Simulation summary

Crystal & Symmetry & Case & Method & Result & lab value \\
\hline
Ca2Mn2N & P4/mmm & - & GGA-PBE & formation energy per atom -0.1 eV atom⁻¹ & - \\
zinc-blende BeSe & F-43m & -1.2% uniaxial strain along [111] & GGA-PBEsol & lowest q = 0 optical phonon frequency ν_opt (minus sign if imaginary) 513.5 cm⁻¹; mean clamped-ion dielectric constant 6.135; long-wavelength index of refraction (isotropic average) 2.477; optical birefringence (extraordinary minus ordinary) -0.010 & unstrained BeSe (F-43m): electronic permittivity = 6.1 \\
Fe2PtNi & Cmmm & - & SevenNet-0 (machine-learned potential) & lowest q = 0 optical phonon frequency ν_opt (minus sign if imaginary) 41.03 cm⁻¹ & - \\
CrVHfN3 & I4mm & - & MACE-MPA-0 (machine-learned potential) & VRH shear modulus G 88.93 GPa; Hill Young's modulus E_H 234.6 GPa; single-crystal elastic constant C11 399.1 GPa; single-crystal elastic constant C12 198.5 GPa; single-crystal elastic constant C13 119.7 GPa; single-crystal elastic constant C33 308.1 GPa & - \\
WMo7N8 & Cm & -1.5% biaxial strain in the (010) plane & r²SCAN & density of states within about 0.4 eV of the Fermi energy 0.344 states/eV per atom; strain energy E_s 9.843 meV atom⁻¹; mean in-plane stress (negative in compression) -9.324 GPa & - \\
WMoS4 & - & 2D sheet, +4% biaxial strain in its plane & PET-OMat-S (machine-learned potential) & lowest q = 0 optical phonon frequency ν_opt (minus sign if imaginary) 133.6 cm⁻¹ & - \\
LiTaNCl & P-6m2 & - & GGA-PBEsol & mass per unit volume 7.463 g/cm3; average nearest-neighbor distance ⟨d_NN⟩ 2.298 Å; cell parameter a 3.021 Å; lattice constant c 13.36 Å; average of the 6 shortest interatomic distances from the Ta site 2.366 Å & - \\
BaTiO3 & Amm2 & -1.5% uniaxial strain along [001] & GGA-PBEsol & strain energy E_s 1.871 meV atom⁻¹; applied uniaxial stress (σ > 0 for tension) -2.935 GPa & - \\
TiCo2Ta & P4/mmm & +3.6% shear strain between [001] and [110] & LDA & density of states within about 0.4 eV of the Fermi energy 1.383 states/eV per atom; largest atomic spin magnetic moment 0.334 μ_B & - \\
Na4BaN2 & I4_1/amd & - & PET-MAD-S 1.6 (machine-learned potential) & formation energy per atom 0.0 eV atom⁻¹ & - \\
TiNbGe2Si2 & C2 & +1.6% biaxial strain in the (100) plane & PET-MAD-S 1.6 (machine-learned potential) & atomic volume 15 Å³/atom & - \\
ZrSnS3Se & P3m1 & at 1.5 GPa & GW (G₀W₀@PBE) & computed electronic band gap 1.0 eV & - \\